First-principles data

With HSE06+D3, we obtain for Ru₃Ba₄O₁₀ [Cmce] (remark: in its own antiferromagnetic order) a magnetic moment of 0.00 μB per atom. With PBE0, we obtain for K3CdB5O10 [P21/c] (remark: it relaxed far from the starting structure) a lattice constant a of 7.677 Å, a lattice constant b of 19.463 Å, a lattice constant c of 8.474 Å and a cell angle β of 119.20 degrees. Calculations on L12 Pd₃Fe with BEEF-vdW yield a volume of 15.1 Å³ per atom. With SCAN, we obtain for CsLu7S11 [Cmce] a theoretical band gap of 2.21 eV. With G0W0@r2SCAN with spin-orbit coupling, we obtain for MoVO₅ [P4/n] (using the Hubbard-U-corrected r2SCAN-rVV10 structure) a theoretical band gap of 2.31 eV. Experimentally, MoVO5 (P4/n) has a band gap of 1.6 eV (photoacoustic spectroscopy). With HSE06+D3, we obtain for cubic perovskite PbCsCl₃ a volume of 35.6 Å³ per atom. In experiments on it, the volume is 35.22 Å³/atom (diffraction). With optB86b-vdW, we obtain for CaAlSiN3 [Cc] a theoretical band gap of 3.37 eV. In the lab, CaAlSiN3 (orthorhombic, Cmc21) shows a band gap of 4.91 eV. Calculations on IrSb3 [Im-3] with BLYP yield a longitudinal speed of sound of 4.23 km/s, a transverse speed of sound of 2.52 km/s and a Debye temperature of 275 K. In the lab, it shows a longitudinal speed of sound of 4.675 km/s (skutterudite, 298 K, ultrasonic), a transverse speed of sound of 2717 m/s (skutterudite, 298 K, ultrasonic) and a Debye temperature of 303 K (skutterudite). With AM05, we obtain for Na3As-type Na₃Sb a formation energy of -0.40 eV per atom. In experiments on it, the formation enthalpy is -197.6 kJ/mol. With revPBE+D3, we obtain for BiCu3O2(SeO3)2Cl [Pmmn] an electronic permittivity of 6.56. With PBE0, we obtain for half-Heusler TiCoSb [F-43m] a Debye temperature of 443 K. Measurements on it find a Debye temperature of 416 K (polycrystal, from elastic constants, from speeds of sound). With DFT-PBE, we obtain for USi₂ [I4₁/amd] (remark: in its own antiferromagnetic order) a magnetic moment of 0.00 μB per atom. Calculations on baghdadite (ZrCa₃Si₂O₉) with r2SCANh yield an electronic permittivity of 3.01. Calculations on YCd₄O₁₀B₃ [Cm] with BEEF-vdW yield a lattice constant a of 8.042 Å, a lattice constant b of 16.010 Å, a lattice constant c of 3.541 Å and a cell angle β of 100.20 degrees. Calculations on CuLaOSe [P4/nmm] with MS2 yield a volume of 17.7 Å³ per atom. As measured, CuLaOSe (P4/nmm) has a volume of 18.19 Å³/atom (diffraction). With vdW-DF2, we obtain for InNd₄SbS₉ [P4₃2₁2] a volume of 26.4 Å³ per atom. Experiment gives it a volume of 23.53 Å³/atom (293 K, diffraction). With revPBE+D3, we obtain for SrN₂O₆ [Pa3̄] a theoretical least direct gap of 3.82 eV. With DFT-PBE, we obtain for tetragonal Cr₅Si₃ a formation energy of -0.30 eV per atom. In the lab, Cr5Si3 (I4/mcm) shows a formation enthalpy of -211.3 kJ/mol (tetragonal, 298 K). With MS2, we obtain for chalcopyrite InLiTe₂ a lattice constant a of 6.473 Å and a lattice constant c of 12.655 Å. In the lab, it shows a = 6.398, c = 12.46 Å. With B3LYP, we obtain for InNaO₂ [R3̄m] a volume of 12.7 Å³ per atom. Calculations on chlorargyrite (AgCl) with MS2 yield a bulk modulus of 49 GPa. Experimentally, it has a bulk modulus of 44.1 GPa. With HSEsol, we obtain for SnSr₂S₃F₂ [Pnma] a lattice constant a of 5.888 Å, a lattice constant b of 18.748 Å and a lattice constant c of 5.888 Å. As measured, it has a = 5.936, b = 18.842, c = 5.949 Å (diffraction, on the paper's own axes). Calculations on Mn₃O₄ [I4₁/amd] with r2SCAN, under hydrostatic pressure yield a bulk modulus of 138 GPa. When it is measured, the bulk modulus is 137.4 GPa. With SCAN, we obtain for CrP4 [C2/c] a magnetic moment of 0.40 μB per atom. With RPBE, we obtain for PdMn [Pm3̄m] a volume of 15.2 Å³ per atom. As measured, it has a volume of 15.63 Å³/atom (diffraction). With DFT-PBE, we obtain for InCsTe₂ [C2/c] a volume of 45.7 Å³ per atom. In the lab, it shows a volume of 42.56 Å³/atom (293 K, diffraction). With r2SCAN+D4, we obtain for α-Zn₃P₂ [P4₂/nmc] a lattice constant a of 7.995 Å and a lattice constant c of 11.284 Å. Experiment gives it a = 8.097, c = 11.45 Å (tetragonal). With rVV10, we obtain for chalcopyrite ZnGeAs₂ a theoretical band gap of 0.00 eV. Measurements on ZnGeAs2 (I-42d) find a band gap of 1.15 eV (chalcopyrite, 300 K). Calculations on Heusler SnTiPd₂ [Fm3̄m] with DFT-r2SCAN yield a volume of 16.6 Å³ per atom. With revPBE+D3, we obtain for monazite-type SrSeO₄ a theoretical band gap of 3.81 eV. Calculations on Bi₂PbS₄ [Pnma] with revPBE (remark: it relaxed far from the starting structure) yield a formation energy of -0.37 eV per atom. With DFT-r2SCAN, we obtain for YIG (Fe₅Y₃O₁₂) a lattice constant a of 12.353 Å. In experiments on it, a = 12.376 Å.